Calculated properties

CrWN2 (space group Pmm2, #25); DFT-PBEsol; longest distance from N to its first shell of neighbours: 2.130 Å
RbGaO2 (space group Fd-3m), +2% biaxial strain in the (001) plane; HSE06@PBE; calculated smallest direct gap: 4.179 eV
TiTaO4 (space group P-4m2, #115); DFT-PBEsol; formation energy: -2.82 eV per atom
Al4AsSb3 (space group Cmmm), at 2 GPa; DFT-r2SCAN; density of states within about 0.2 eV of the Fermi level: 0.419 states/eV per atom
TiVMoN3 (space group P3m1, #156), 3 GPa; DFT-PBE; change in volume: -0.954 %
Ba3SrH6N2Se12 (space group P-6, #174); DFT-PBEsol; calculated smallest direct gap: 0.337 eV
BC2P (space group Pmm2, #25); revPBE; formation energy: 0.19 eV per atom
Pb3GeSSe2Te, two-dimensional (2D) nanosheet, uniaxial strain of +0.75% parallel to the shortest primitive vector; DFT-PBEsol (remark: doubtful); electron affinity: 3.68 eV
BiTaP2Cl2 (space group P-6m2, #187); rev-vdW-DF2; density of states within about 0.2 eV of the Fermi level: 0.585 states/eV per atom
Al5GaAs6 (space group P31m, #157); DFT-PBE; elastic constant C33: 141.0 GPa; elastic constant C44: 32.01 GPa; Poisson's ratio (Hill average): 0.255; Vickers hardness (empirical estimate): 5.868 GPa; longitudinal speed of sound in a polycrystal: 5.538 km/s; transverse speed of sound in a polycrystal: 3.178 km/s
Mg4Zn3O7 (space group R-3m, #166), R-3m-type order, 43% pairs of dissimilar atoms; SCAN; calculated band gap: 3.45 eV
CaCdGeP2 (space group P63mc, #186), +2% uniaxial strain parallel to [11-20]; DFT (LDA); calculated band gap: 0.00 eV
I-AuBr (space group I41/amd); HSE06@PBE; calculated band gap: 2.33 eV
Co2Pd (space group P-3m1, #164); DFT-PBEsol; lattice constant a: 2.588 Å; lattice constant c: 6.204 Å; density: 10.35 g/cm³; mean distance to the nearest neighbour: 2.457 Å; shortest distance from Pd to its first shell of neighbours: 2.588 Å; longest distance from Pd to its first shell of neighbours: 2.633 Å
Cs2Sn2Cl3Br3 (space group Pmm2, #25); DFT-r2SCAN; electron effective mass: 0.25 electron masses
CsCl-type IrGa (space group Pm-3m, #221); DFT-HSE06; calculated band gap: 0.00 eV
CdZnTe2 (space group R3m, #160), (0001) biaxial strain, ε = -2.25%; AM05; volume: 30.4 Å³ per atom
MgHf2O5 (space group Cmcm); DFT-PBE (remark: doubtful: it includes the strain energy of another functional's geometry); formation energy: -3.33 eV per atom
Sn3Se4Te2 (space group P-3m1), +2% biaxial strain in the (0001) plane, other dimensions held; DFT-r2SCAN (remark: doubtful: the k-mesh, or the interpolation on it, may be too coarse); density of states within about 0.2 eV of the Fermi level: 0.186 states/eV per atom
monoclinic Li2CO3, (001) biaxial strain, ε = +1.6%; mBJ; calculated smallest direct gap: 7.604 eV; vs observed: unstrained Li2CO3 (C2/c): optical gap 7.5 eV (roughly, between 7.1 and 7.6 eV by the onset's assumed shape, at 295 K, by reflection electron energy loss spectroscopy)
SrAl2ZrO6 (space group I-42m), at 5 GPa; DFT-PBEsol; lattice constant a: 5.142 Å; lattice constant c: 7.462 Å; density: 5.535 g/cm³; mean distance to the nearest neighbour: 1.964 Å; shortest distance from Al to its first shell of neighbours: 1.865 Å; longest distance from Al to its first shell of neighbours: 1.894 Å
GeSi4 (space group R3m, #160), applied [11-20]–[1-100] shear of +2.25%; DFT-PBEsol; mean distance to the nearest neighbour: 2.356 Å; shortest distance from Ge to its first shell of neighbours: 2.373 Å; longest distance from Ge to its first shell of neighbours: 2.401 Å
HfTiO4 (space group P2/c, #13); DFT-PBEsol; calculated smallest direct gap: 3.230 eV
BaPbZr2O6 (space group P4/mmm, #123), -0.8% uniaxial strain parallel to [001]; DFT-PBEsol (remark: doubtful); hole mass (harmonic mean over directions): 1.496 m_e
cubic ZrOS, (001) biaxial strain, ε = +2.25%; PW91; hole mass (harmonic mean over directions): 0.666 m_e
B13Ge2 (space group R-3m); DFT-r2SCAN (remark: without LO-TO splitting); highest zone-center phonon: 972 cm⁻¹
Y3AlIn2N6 (space group P31m, #157); DFT-PBEsol; density: 5.394 g/cm³; mean distance to the nearest neighbour: 2.068 Å; lattice constant a: 6.290 Å; lattice constant c: 5.457 Å; mean distance from the Y site to its 4 nearest neighbours: 2.214 Å
SrMg (space group Pm-3m), on the lattice of SrCd; DFT-PBEsol; mean distance to the nearest neighbour: 3.446 Å; mean distance from the Mg site to its 8 nearest neighbours: 3.446 Å
InGa3Al2P2As4 (space group P1, #1), ε = +2% along [100], all other strain components zero; PET-OMat-S (machine-learned potential); energy relative to the unstrained cell: 3.339 meV/atom; uniaxial stress, positive in tension: 2.280 GPa
Al2PSb (space group R3m, #160), (0001) biaxial strain, ε = -2%; HSE06@PBE; calculated band gap: 0.83 eV
orthorhombic LiCuVO4; DFT-PBEsol; volume: 10.1 Å³ per atom; vs observed: volume 10.26 Å³/atom (diffraction)
MgSiO3 (space group C2/m), +2.25% uniaxial strain along [010], other dimensions held; SevenNet-0 (machine-learned potential); lowest optical phonon at the zone centre (negative if imaginary): 137.8 cm⁻¹